Task: estimate the HISS result for BaAg$_{2}$SiSe$_{4}$ in I-42m ((001)-plane biaxial strain: +0.5%).
Answer: mean atomic volume 26 Å3/atom

Q: What does r²SCAN give for ordered MgS$_{0.5}$Te$_{0.5}$ in R3m?
A: The mean atomic volume is 28 Å3/atom.

Task: estimate the GGA-PBEsol result for Ba$_{3}$SiO$_{5}$ (tribarium silicate) in P-43m.
Answer: mean atomic volume 18 Å3/atom
Measurements on Ba3SiO5 (I4/mcm) find a volume of 16.62 Å³/atom (diffraction).

Q: What does r²SCAN give for lautite (CuAsS) in Pnma?
A: The mean atomic volume is 19 Å3/atom.
Experimentally, it has a volume of 19.37 Å³/atom (diffraction).

Task: estimate the PET-OMat-S (machine-learned potential) result for ScPd$_{2}$CuGa$_{2}$ in P-3m1.
Answer: mean atomic volume 16 Å3/atom

Task: estimate the GGA-PBEsol result for VTi2SiC4 in P3m1.
Answer: mean atomic volume 12 Å3/atom

Q: What does LDA give for Cu$_{3}$AsSe$_{4}$ in P-43m (pressurized to 1 GPa)?
A: The mean atomic volume is 20 Å3/atom.

Task: estimate the BLYP result for Cs$_{2}$MgI$_{4}$ in I4/mmm.
Answer: mean atomic volume 52 Å3/atom

Q: What does r²SCAN give for Zr$_{2}$SiGeO$_{8}$ in I-4m2?
A: The mean atomic volume is 11 Å3/atom.

Q: What does SG4 give for Ba$_{3}$Ga$_{3}$Ge$_{2}$SbO$_{14}$ in P321?
A: The mean atomic volume is 14 Å3/atom.

Task: estimate the r²SCAN result for In$_{3}$Al$_{2}$NSb$_{4}$ in Imm2.
Answer: mean atomic volume 28 Å3/atom

Q: What does HISS give for V2CuRuNi2Ga2 in C222 (remark: doubtful: it relaxed to a cell whose proportions differ from the given one's by over 8%)?
A: The mean atomic volume is 12 Å3/atom.

Task: estimate the r²SCAN+SOC result for HfSiO$_{4}$ (hafnium orthosilicate) in I4$_{1}$/amd ((100)-plane biaxial strain: +2%).
Answer: mean atomic volume 11 Å3/atom
As measured, unstrained HfSiO4 (I41/amd) has a volume of 10.73 Å³/atom (diffraction).

Task: estimate the PET-OMat-S (machine-learned potential) result for AlN in F-43m (-1.5% uniaxial strain along [111]).
Answer: mean atomic volume 11 Å3/atom
In experiments on unstrained AlN (P63mc), the volume is 10.43 Å³/atom (diffraction).

Q: What does r²SCAN give for Co$_{2}$C (dicobalt carbide) in Pnnm (+2.4% strain applied along the [100] axis)?
A: The mean atomic volume is 9 Å3/atom.
In experiments on unstrained Co2C (Pnnm), the volume is 9.38 Å³/atom (diffraction).

Task: estimate the GGA-PBEsol result for LiInTe$_{2}$ (lithium indium ditelluride) in R-3m.
Answer: mean atomic volume 26 Å3/atom

Task: estimate the r²SCAN result for Sn2Si2Ge in R3m.
Answer: mean atomic volume 26 Å3/atom

Q: What does r²SCAN give for Mg2SSe in R-3m?
A: The mean atomic volume is 19 Å3/atom.

Q: What does GAM give for SrZnPt$_{2}$Sn in I-4m2?
A: The mean atomic volume is 23 Å3/atom.

Task: estimate the MS0 result for Ag2ZnSnS4 in I-42m.
Answer: mean atomic volume 23 Å3/atom

Q: What does OFR2 give for γ-CuTi-type TiAg?
A: The mean atomic volume is 17 Å3/atom.
As measured, TiAg (P4/mmm) has a volume of 17.17 Å³/atom (diffraction).

Task: estimate the PET-OMat-S (machine-learned potential) result for HfTiSn$_{2}$C$_{4}$ in P3m1.
Answer: mean atomic volume 16 Å3/atom

Task: estimate the PET-OMat-S (machine-learned potential) result for ScW in P4/nmm.
Answer: mean atomic volume 20 Å3/atom

Task: estimate the HSE result for K2SeSO8 in P1, No. 1 (remark: doubtful: it relaxed to a cell whose proportions differ from the given one's by over 8%).
Answer: mean atomic volume 17 Å3/atom